Simulation summary

1. Ga4N2PAs [Cm], neutral As self-interstitial (As_i), 32-atom cell: optPBE-vdW N(E) within ~0.4 eV of EF 0.170 states/eV per atom
2. Ni2Hf2Mg [P4/mbm]: hybrid DFT (HSE06) (remark: doubtful: it includes the strain energy of another functional's geometry) E_form -0.36 eV/atom
3. Co3Ti2Y [P4/mmm], (110)-oriented surface, 4.2 Å film: DFT (r2SCAN) surface energy 1.61 J/m2
4. V2Nb3Ta2N7 [P3m1], Cl-on-N substitution (Cl_N) (site 4 of 7), 14.3% Cl: revTPSS (remark: doubtful) M_tot per cell 0.190 μ_B, highest spin moment of any atom 0.182 μ_B
5. Al3GaIn2P6 [Pm], Sn-on-In substitution (Sn_In) (site 2 of 2), 1 in 4: DFT (PBEsol) substitution energy 1.04 eV
6. Sn2Pt9Sc [P4/mmm], neutral Pt vacancy defect (Vac_Pt) (site 4 of 4), 24-atom cell, from the pure elements: hybrid DFT (HSE06) (remark: doubtful: it includes the strain energy of another functional's geometry) ΔEf 1.52 eV
7. TaHf2SSe5 [Cm], 2D sheet, 1 layer: BEEF-vdW (remark: doubtful: it includes the strain energy of another functional's geometry) E_form -1.10 eV/atom
8. Co3Si [P63/mmc], Ag-on-Co substitution (Ag_Co), 1 in 18: BEEF-vdW substitution energy 2.19 eV
9. rock-salt cadmium oxide, neutral Cd vacancy defect (Vac_Cd), 32-atom cell: DFT (PBEsol) N(E) within ~0.4 eV of EF 0.505 states/eV per atom
10. UBiTe [P4/nmm], neutral H interstitial, 24-atom cell, from the pure elements: DFT (PBEsol) ΔEf 0.19 eV
11. Hf3N4 [R-3m], (11-20) surface, 5.1 Å film: HSE12 computed band gap 1.73 eV; vs observed: bulk Hf3N4 (I-43d): band gap = 1.8 eV (at an unstated temperature, by x-ray absorption and emission)
12. Zn2Co3Ge2 [R-3m], Rh-on-Co substitution (Rh_Co) (11-fold site), 1 in 12: r2SCAN+rVV10 N(E) within ~0.4 eV of EF 0.614 states/eV per atom
13. SnZn2Pt9 [P4/mmm], Ag-on-Pt substitution (Ag_Pt) (site 2 of 4), 1 in 18: MS-PBEl N(E) within ~0.4 eV of EF 0.654 states/eV per atom
14. InAu5Mn [P4/mmm], neutral Mn vacancy defect (Vac_Mn), 28-atom cell: SOGGA N(E) within ~0.4 eV of EF 0.430 states/eV per atom, near-EF spin polarization -18.28 %, M_tot per cell 13.67 μ_B, highest spin moment of any atom 4.114 μ_B
15. Al2CuPSe2 [F222]: DFT (r2SCAN) harmonic mean of the directional hole effective masses 0.550 mₑ, Voigt–Reuss–Hill shear modulus 36.43 GPa, modulus of elasticity (Hill average) 94.65 GPa, Hill-averaged Poisson ratio 0.299, longitudinal wave speed cL in a polycrystal 5.638 km s⁻¹, polycrystalline transverse sound velocity 3.018 km s⁻¹
16. AlGa5Sc4 [P4/m], neutral Al-on-Ga antisite (Al_Ga) (9-fold site), 30-atom cell: DFT (r2SCAN) N(E) within ~0.4 eV of EF 0.439 states/eV per atom
17. SnCdPb2Te4 [P2/m]: r2SCAN+rVV10 computed gap between the highest occupied and lowest unoccupied levels 0.000 eV
18. tau-manganese aluminum, Pd-on-Al substitution (Pd_Al), 1 in 16: DFT (r2SCAN) substitution energy -0.03 eV
19. Ag5PdBa6 [C2/m], neutral Pd-on-Ag antisite (Pd_Ag) (next to 8 Ba), 36-atom cell: WC N(E) within ~0.4 eV of EF 0.740 states/eV per atom
20. Mg5In2Sn2, (001) film, about 12 Å thick (on the ordered crystal's own axes): DFT (PBEsol) cell length a 4.486 Å, unit-cell edge length b 15.79 Å, average nearest-neighbor distance ⟨dNN⟩ 3.044 Å, geometric thickness (center to center of the outermost atoms) 10.76 Å
21. FeBaTeO6 [P312], (11-20)-oriented surface, 10.2 Å film: HISS computed band gap 2.45 eV
22. YFe2BSi [I4mm], (100) surface, 7.4 Å film: DFT (PBEsol) magnetic moment per atom 0.47 Bohr magnetons per atom
23. Cu2Pt3 [P-3m1], (10-10)-oriented surface, 4.7 Å film: DFT (LDA) N(E) within ~0.2 eV of EF 1.044 states/eV per atom
24. TaSc4S2 [Cmcm]: PET-MAD-S 1.6 (machine-learned potential) incompressibility 82 GPa